{"formula": "(001)-oriented Nb₂Ni₇ surface", "sg": "C2/m, No. 12", "case": "5.9-Å-thick slab", "xc": "rMS-RPBEl", "remark": "doubtful", "density of states within about 0.2 eV of the Fermi energy [states/eV per atom]": 1.056}
{"formula": "scheelite-type lithium scandium tetrafluoride", "experiment": "a = 4.981, c = 10.075 Å (powder X-ray diffraction)", "xc": "hybrid DFT (HSE06)", "cell parameter a [Å]": 4.986, "length of lattice vector c [Å]": 10.09, "mass per unit volume [g/cm³]": 3.386, "⟨dNN⟩ [Å]": 1.907, "shortest interatomic contact [Å]": 1.872}
{"formula": "K₂SrPbGe₂O₇", "sg": "P3, No. 143", "xc": "DFT-PBEsol", "relative permittivity εr (electronic contribution, averaged over directions)": 3.331, "directionally averaged long-wavelength refractive index": 1.825, "Δn (ne − no)": -0.140}
{"formula": "TaMo₃S₆Se₂", "sg": "P-6m2, No. 187", "xc": "DFT (LDA)", "density of states within about 0.4 eV of the Fermi energy [states/eV per atom]": 0.211}
{"formula": "Fe (iron)", "case": "thin film exposing the (0001) face, ~8 Å thick", "xc": "MS0", "magnetic moment [μ_B/atom]": 1.6}
{"formula": "(11-20)-oriented Ni₂CuIn₂ surface", "sg": "P3m1, No. 156", "case": "8.4-Å-thick slab", "xc": "BLYP", "calculated energy gap [eV]": 0.0}
{"formula": "BaAg₃Sn", "sg": "I4mm, No. 107", "case": "Cd_Ag (5-fold site), 1 out of 15", "xc": "r2SCAN+D3(BJ)", "substitutional energy [eV]": -0.3}
{"formula": "CuZnOS", "sg": "P3m1", "case": "(11-20) surface, 8.3 Å film", "xc": "DFT-PBEsol", "density of states within about 0.2 eV of the Fermi energy [states/eV per atom]": 0.533}
{"formula": "(010)-oriented ZrMnP surface", "sg": "Pnma, No. 62", "case": "3.6-Å-thick slab", "xc": "DFT-PBEsol", "vacuum work function [eV]": 3.8}
{"formula": "W4Mo4Cr", "sg": "Fmmm", "xc": "DFT-PBEsol", "Debye temperature from elastic constants [K]": 419.3}
{"formula": "YZn₂Sn₂", "sg": "Cmcm, No. 63", "xc": "DFT (r2SCAN)", "remark": "doubtful", "density of states within about 0.2 eV of the Fermi energy [states/eV per atom]": 0.214}
{"formula": "Sc₄Sb₂PS", "sg": "P2/m, No. 10", "case": "neutral Sc_Sb (site 1 of 2), supercell size: 32 atoms", "xc": "DFT-PBEsol", "density of states within about 0.4 eV of the Fermi energy [states/eV per atom]": 0.547}
{"formula": "ZrTaNb", "sg": "Cm, No. 8", "xc": "DFT (r2SCAN)", "density of states within about 0.4 eV of the Fermi energy [states/eV per atom]": 1.284}
{"formula": "V₆MoGe", "sg": "Pm-3, No. 200", "xc": "DFT (r2SCAN)", "mean atomic volume [Å3/atom]": 14}
{"formula": "Mg₃YPd₄", "sg": "P4/mmm, No. 123", "case": "Sc_Y, 1 out of 4", "xc": "MS-B86bl", "remark": "doubtful: it includes the strain energy of another functional's geometry", "substitutional energy [eV]": -0.2}
{"formula": "MgTiNi", "sg": "P4/nmm", "case": "(100) surface, 6.0 Å film", "xc": "DFT (r2SCAN)", "⟨dNN⟩ [Å]": 2.508, "extent of the slab's atomic coordinates along the surface normal [Å]": 4.660, "shortest interatomic contact [Å]": 2.372}
{"formula": "NbMoSn₂S₈", "sg": "Pmm2, No. 25", "case": "Ga_Sn (site 2 of 2), 1 out of 4", "xc": "optB88-vdW", "density of states within about 0.4 eV of the Fermi energy [states/eV per atom]": 0.570}
{"formula": "YMn2Si2", "sg": "I4/mmm", "case": "Ga substituting for Si, 25% Ga", "xc": "DFT-PBEsol", "cell parameter a [Å]": 3.863, "length of lattice vector c [Å]": 10.39, "average nearest-neighbor distance at the 5-coordinate dopant site [Å]": 2.435, "relative change in volume per atom [%]": 2.614}
{"formula": "Fr₄NaAg₃S₄", "sg": "C2/m, No. 12", "xc": "PET-MAD-S 1.6+D3(BJ) (machine-learned potential)", "isotropic shear modulus μ (Hill approximation) [GPa]": 5.36, "Young's modulus (Voigt–Reuss–Hill average) [GPa]": 14.33, "maximum zone-centre vibrational frequency of the computational cell [cm⁻¹]": 311.8, "energy relative to the composition-weighted average of FrAgS and FrNaS in their Cmcm forms [meV per atom]": -0.240, "Poisson's ratio (Hill)": 0.336, "polycrystalline P-wave velocity [km s⁻¹]": 1.998}
{"formula": "(110)-oriented Fe₃Co₂Pd surface", "sg": "P4/mmm, No. 123", "case": "3.8-Å-thick slab", "xc": "DFT-PBEsol", "⟨dNN⟩ [Å]": 2.363, "extent of the slab's atomic coordinates along the surface normal [Å]": 1.935, "shortest interatomic contact [Å]": 2.300}
{"formula": "La₂Ag₃CuSn₄", "sg": "P-4m2, No. 115", "case": "neutral V_Sn (site 3 of 3), relative to the pure elements, supercell of 30 atoms", "xc": "PET-OMAD-S (machine-learned potential)", "formation energy [eV]": 1.1}
{"formula": "(001)-oriented Sc₂Hf₂N₃ surface", "sg": "C2/m, No. 12", "case": "10.8-Å-thick slab", "xc": "r2SCAN+SOC", "density of states within about 0.2 eV of the Fermi energy [states/eV per atom]": 0.386}
{"formula": "AlSn4", "case": "(001) film, about 13 Å thick, with Ge for the outermost Sn", "xc": "hybrid DFT (HSE06)", "calculated energy gap [eV]": 0.0}
{"formula": "(11-20)-oriented BaFeO₆I surface", "sg": "P312, No. 149", "case": "5.2-Å-thick slab", "xc": "HSE12s", "remark": "not the ground state", "EA [eV]": 5.5}
{"formula": "Tl₂SnF₂Br₃Cl", "sg": "Cm, No. 8", "xc": "DFT (LDA)", "CBM effective mass [m_e]": 0.70}
{"formula": "Ta4Nb4AsP7", "sg": "Cm", "case": "Mo substituting for Ta (site 2 of 4), 1 in 8", "xc": "PET-OMat-S (machine-learned potential)", "substitutional energy [eV]": 0.7}
{"formula": "(101)-oriented Ca₂Pd₃ surface", "sg": "P4/mbm, No. 127", "case": "10.7-Å-thick slab", "xc": "DFT (r2SCAN)", "specific surface energy [J m-2]": 1.0}
{"formula": "Ta₃NbCo₈", "sg": "P3m1, No. 156", "case": "Ir_Co (site 3 of 4), 1 out of 24", "xc": "DFT-PBEsol", "density of states within about 0.4 eV of the Fermi energy [states/eV per atom]": 1.395, "electron spin polarization in an energy window around EF [%]": -2.63, "maximum atom-resolved spin moment [Bohr magnetons]": 0.307}
{"formula": "CaPb2Te3", "sg": "P-3m1", "xc": "r2SCAN+SOC", "remark": "doubtful: it includes the strain energy of another functional's geometry", "heat of formation [eV atom⁻¹]": -0.9}
{"formula": "Li₂PbSnS₂Se₂", "sg": "C2, No. 5", "case": "N_S, 1 out of 8", "xc": "r2SCAN+rVV10", "calculated max. energy gap near EF [eV]": 1.984, "calculated gap between the highest occupied and lowest unoccupied levels [eV]": 0.000}
{"formula": "In₅As₂Sb₃", "sg": "C2/m, No. 12", "xc": "DFT-PBEsol", "remark": "without LO-TO splitting", "top zone-centre optical mode [cm⁻¹]": 144}
{"formula": "AuI (gold(I) iodide)", "sg": "C2/m, No. 12", "xc": "sX-LDA", "calculated direct band gap [eV]": 2.518}